Calculated properties

formula  symmetry  case  method  remark  result  experiment
Hg2CdZnS4  I-42m  interstitial Cu  the study of a defect in DD-RSH-CAM (with r2SCAN's lattice and size correction)  -  defect's deepest level by DD-RSH-CAM, from the nearer band edge 0.54 eV  -
cubic BiSn  Fm-3m  -  DFT-r2SCAN  -  formation energy 0.10 eV/atom  -
cubic FeNi2O4(100)  Fd-3m  -  DFT-r2SCAN  -  surface energy 1.32 J/m2  -
tetragonal GaZnCuSe3  I-42d  -  DFT-r2SCAN  -  net magnetic moment 0.00 μB/atom  -
zincblende tin carbide  -  -  DFT-r2SCAN  -  formation energy 0.75 eV/atom  -
chalcopyrite LiInTe2  I-42d  neutral In vacancy, In-rich  DFT-r2SCAN  -  formation energy 3.45 eV  -
orthorhombic ZnHo2S4  Pnma  substitutional Ca on the Ho site (Ca_Ho)  r2SCAN, against HSE06's band edges  4f levels left out  defect's donor level, below the conduction-band bottom 2.88 eV; defect's deepest level, from the nearer band edge 0.45 eV; dopant acceptor level above the valence-band top 0.45 eV  -
rhombohedral BiLa3S6  R-3  -  the RPA on formation and cohesion (on r2SCAN's orbitals)  -  formation energy by the RPA -1.84 eV per atom  -
cubic SnPtZr6  Pm-3  -  DFT-r2SCAN  -  shear modulus 49 GPa; Young's modulus 129 GPa  -
rhombohedral MoHfLi2O6  R3  neutral O vacancy (V_O)  DFT-r2SCAN  -  change of the net moment by a vacancy 2 μB  -
orthorhombic AlBa3Sb3  Cmce  -  r2SCAN+rVV10  -  volume 38.5 Å³/atom  -
Tb2Ir2Si  C2/c  (100) surface  DFT-r2SCAN  -  work function 3.33 eV  -
orthorhombic NiGd  Cmcm  -  DFT-r2SCAN  -  formation energy -0.32 eV/atom  formation enthalpy = -60 kJ/mol (by direct synthesis calorimetry)
hexagonal Al3Pt2La(11-20)  P6/mmm  -  DFT-r2SCAN  -  surface energy 1.40 J/m2  -
cubic BeMg3Te4  P-43m  -  DFT-HSE06  -  calculated least direct gap 3.24 eV; calculated band gap with spin-orbit coupling 2.95 eV  -
orthorhombic Ta2YN4  Cmcm  -  DFT-r2SCAN  -  energy of the cheapest swap of two unlike atoms 2.43 eV  -
wurtzite InSb  P63mc  interstitial H  r2SCAN+rVV10, against HSE06's band edges  -  formation energy of interstitial H⁺ at the valence-band top 1.60 eV  -
orthorhombic PtLaCa  Pnma  neutral La vacancy (V_La)  DFT-r2SCAN  -  change of the net moment by a vacancy 0.00 μB  -
monoclinic SnZn31O16Se16  C2  -  r2SCANh  -  calculated band gap 1.13 eV  -
triclinic TiMn8Y7Te8O48  P-1  -  r2SCAN+U  -  bulk modulus 150 GPa  -
Li  Fm-3m  (100) surface  DFT-r2SCAN  -  adsorption energy of H by r2SCAN -0.72 eV  -
triclinic Au15Ag40Pt  P1  -  DFT-r2SCAN  -  net magnetic moment 0.00 μB/atom  -
HfGeTe4  Cmc21  -  vdW-DF-cx  -  volume 28.5 Å³/atom  volume = 29.03 Å³/atom (290 K, diffraction)
Sc5InN4  R-3m  neutral N vacancy, N-rich  DFT-r2SCAN  -  formation energy 4.60 eV  -
monoclinic Sc4GeTe4  C2/m  neutral Te vacancy (V_Te), under tellurium-rich conditions  DFT-r2SCAN  -  formation energy 2.97 eV  -
monoclinic ScY7O12  C2/c  -  DFT-r2SCAN  -  formation energy -3.86 eV/atom  -
monoclinic Ga3GeCN3(011)  Pm  -  DFT-r2SCAN  may be polar  surface energy 2.04 J/m2  -
triclinic Fe8Co3ZnO16  P1  -  r2SCAN+U  -  largest atomic moment 3.96 μB; magnetisation 0.74 T; lead of parallel spins over the best other order -174 meV per magnetic atom  -
cubic Al2Nb3N  P4132  -  DFT-r2SCAN  -  calculated band gap 0.00 eV  band gap = 0 eV (A13, a metal, no gap)
cubic NiYbH3(110)  Pm-3m  -  RPBE  -  adsorption energy of H by RPBE -0.55 eV  -
monoclinic Zr2NiS4(20-1)  C2/m  -  DFT-r2SCAN  -  surface energy 0.42 J/m2  -
orthorhombic Ti2PbBaO6(011)  Amm2  -  DFT-r2SCAN  may be polar  surface energy 1.13 J/m2  -